Calculated properties

half-Heusler CuMgSn (compare: mixture) was studied in RPBE, where its volume in RPBE equals 20.99 Å³ per atom and its formation energy in RPBE equals -0.160 eV per atom. In experiments on it, the volume is 20.09 Å³/atom (diffraction).

Within r2SCAN, LaNaO2 in P4/nmm, #129 is found to have an electronic permittivity of 3.08, a lowest optical vibration at Γ of 63 cm⁻¹, a highest vibration at Γ, with the longitudinal shift of 601 cm⁻¹ and a total width of the hyperbolic ranges of 225 cm⁻¹.

Within HSE06, LiSbZn in F-43m, #216 is found to have a theoretical least direct gap of 1.65 eV and a theoretical band gap with spin-orbit coupling of 1.14 eV.

Zn3F7 in Pmmm was studied in PBEsol, where its density equals 4.07 g/cm³ and its states at Fermi level equals 0.33 per eV per atom.

InNbO6W in Imma, #74 was studied in r2SCAN, where its volume equals 15.6 Å³ per atom.

BaAl(BO3)F2 in P-62c was studied in r2SCAN, where its static dielectric constant equals 8.9.

Within r²SCAN+rVV10, TeZn in P-3m1, #164 is found to have a volume of 28.2 Å³ per atom. In the lab, TeZn (F-43m) shows a volume of 28.08 Å³/atom (diffraction).

B3F12K2Na in P213, #198 was studied in r²SCAN+rVV10 (remark: without LO-TO splitting), where its highest zone-center phonon frequency equals 1148 cm⁻¹.

InO3Ti in P-31m, #162 was studied in r2SCAN, where its formation energy equals -2.60 eV per atom.

Ga2P4Zn in P21, #4 (temperature: 300, bands: hse06, carriers: holes, doping: 19) was studied in derived from HSE06 and from r²SCAN's bands fitted to HSE06's (with spin-orbit coupling), where its theoretical band gap with spin-orbit coupling equals 2.06 eV.

LaIn3 in Pm-3m was studied in r2SCAN, where its phonon-limited resistivity at 300 K along the best direction in r2SCAN equals 17.37 μΩ cm, its ratio of the highest to the lowest resistivity by direction in r2SCAN equals 1, its phonon-limited resistivity at 77 K by Ziman's formula in r2SCAN equals 3.70 μΩ cm, its rise of the phonon-limited resistivity with temperature at 300 K in r2SCAN equals 0.34 % per K, its Drude lifetime of the electrons at 300 K in r2SCAN equals 8.0 fs and its plasma energy in r2SCAN equals 5.95 eV.

Within PBEsol, BaDyS2 in Fd-3m, #227 (wavelength: 555, thickness: 200) is found to have a redness a* of 28, a yellowness b* of -21, a chroma C* of 34, a share of sunlight that a flat surface absorbs of 49 %, a transmittance of daylight through a film 200 nm thick of 30 % and a width of the hyperbolic range of photon energy of 0.00 eV.